With DFT (PBEsol), we obtain for rhombohedral perovskite BiAlO₃ (112̄0) (d_slab = 10.7 Å) a surface energy per unit area of 1.3 J m⁻².
With DFT (PBEsol), we obtain for In₃P₂As (112̄0) (space group P3m1) (d_slab = 4.2 Å) a computed min. direct gap of 2.025 eV.
With r2SCAN+rVV10, we obtain for a free-standing 2D crystal of Sb₂SeTe₂ (space group R3m) (layer count 1) a computed min. direct gap of 1.003 eV. In experiments on bulk Sb2SeTe2 (alloy, R-3m), the band gap is 0.42 eV (98 K, FTIR).
With HSE03, we obtain for the Sb_Si defect (site 2 of 2) in α-Si₃N₄ (space group P31c) (sublattice concentration 1/12) a computed widest band gap in the vicinity of the Fermi level of 1.957 eV, a computed energy gap between occupied and unoccupied states of 1.007 eV, a net magnetic moment of the simulation cell (spin only) of 1 μB and a largest local magnetic moment (spin contribution) of 0.242 μB. As measured, undoped Si3N4 (P31c) has an optical gap of 5.6 eV (powder, diffuse reflectance edge).
Calculations on ScBiO2Se (space group Cmcm) with DFT (PBEsol) yield a mean bond length at the Sc site for 4-fold coordination of 2.056 Å.
Calculations on Hg₄TiGeSe₈ (space group C2) with SevenNet-0 (machine-learned potential) yield a mean atomic volume of 29 Å³/atom.
With SCAN, we obtain for the neutral v_Si defect (site 5 of 5) in CSi₅ (space group P3m1) (24-atom host supercell) (remark: doubtful) an electronic density of states near the Fermi level (within about 0.4 eV) of 0.224 states/eV per atom.
Calculations on the (100) surface of GeO2 (space group P43212) (5.0 Å film) with vdW-DF-cx yield an electron affinity of 5.2 eV.
Calculations on the neutral v_Si defect (next to 3 Mo, 1 Nb, 5 Si and 1 W) in NbWMoSi₆ (space group Fmm2) (27-atom simulation cell, with respect to the elemental phases) with DFT (PBEsol) yield a ΔEf of 3.3 eV.
With DFT (PBEsol), we obtain for La₃Rh₃SnSb₂ (space group Amm2) a mean atomic volume of 22 Å³/atom.
Calculations on the In_Si defect in zinc-blende Si₀.₅Ge₀.₅ (space group F4̄3m) (sublattice concentration 1/27) with DFT (PBEsol) yield a substitution energy of 1.0 eV.
Calculations on the neutral Zrᵢ defect in Zr₂N₂S (space group P6₃/mmc) (40-atom simulation cell, with respect to the elemental phases) with DFT (PBE) (remark: doubtful: it includes the strain energy of another functional's geometry) yield a ΔEf of 4.8 eV.
Calculations on a sheet of Ge4H (with Cl for the outermost H) with DFT (PBEsol) yield an electron affinity of 5.7 eV.
Calculations on the B_C defect in V₂CN (space group P4/mmm) (sublattice concentration 1/8) with DFT (PBE) yield an a-axis lattice constant of 2.927 Å, a length of lattice vector c of 4.155 Å, a mean dopant-site bond length (CN = 6) of 2.117 Å and a relative change in mean atomic volume of 0.494 %.
Calculations on LiAlPI (112̄0) (space group R3m) (d_slab = 6.3 Å) with WC (remark: doubtful: the cells may differ in a second way, such as a distortion that only some of them made, so their differences needn't come from the stated change) yield an electron affinity of 3.4 eV.
With DFT (PBE), we obtain for ordered Mg₀.₄Zn₀.₆O (space group R3̄m) a computed widest band gap in the vicinity of the Fermi level of 1.931 eV and a computed energy gap between occupied and unoccupied states of 1.931 eV. When Mg0.4Zn0.6O (alloy, wurtzite, P63mc) is measured, the optical gap is 4.35 eV (film, 298 K, direct-gap plot, excitonic edge, barrier layer, optical transmittance).
With TPSS, we obtain for In₄Se₃ (110) (space group Pnnm) (d_slab = 9.3 Å) (remark: doubtful: it includes the strain energy of another functional's geometry) a surface energy per unit area of 0.3 J m⁻².
Calculations on the O_N defect in Fe₄N (space group Pm3̄m) (25% O-doped) with DFT (PBE) yield an electronic density of states near the Fermi level (within about 0.4 eV) of 0.877 states/eV per atom, a spin polarization around the Fermi energy of -71.30 %, a net magnetic moment of the simulation cell (spin only) of 41.27 μB and a largest local magnetic moment (spin contribution) of 3.019 μB.
With rev-vdW-DF2, we obtain for the neutral v_Mo defect in ordered W₀.₅Mo₀.₅S₂ (space group P6̄m2) (24-atom host supercell) (remark: doubtful: the moment doesn't fit the electron count, so bands are partly filled on this k-mesh) a net magnetic moment of the simulation cell (spin only) of 1.819 μB and a largest local magnetic moment (spin contribution) of 0.240 μB.
With PET-OMat-S (machine-learned potential), we obtain for the In_Cd defect in Li₂CdPb (space group Fm3̄m) (sublattice concentration 1/8) a substitution energy of 0.0 eV.
Calculations on Cs₂TiBrICl₄ (100) (space group I4mm) (d_slab = 11.1 Å) with PET-OMat-S (machine-learned potential) yield a surface energy per unit area of 0.1 J m⁻².
With optB88-vdW, we obtain for WMo₃Se₆Te₂ (space group Pm) (remark: doubtful) a reciprocal of the direction-averaged inverse hole effective mass of 0.827 m_0.
With DFT (PBEsol), we obtain for zinc-blende InSb (110) (d_slab = 9.2 Å) a valence band maximum below the vacuum level of 4.6 eV. Experiment gives the (110) surface of InSb (F-43m) an ionisation energy of 4.84 eV (single crystal, (110) face, 1x1 surface).
Calculations on W₃MoS₃Se₅ (space group P3m1) with HSE06@PBE yield a computed widest band gap in the vicinity of the Fermi level of 0.959 eV and a computed energy gap between occupied and unoccupied states of 0.959 eV.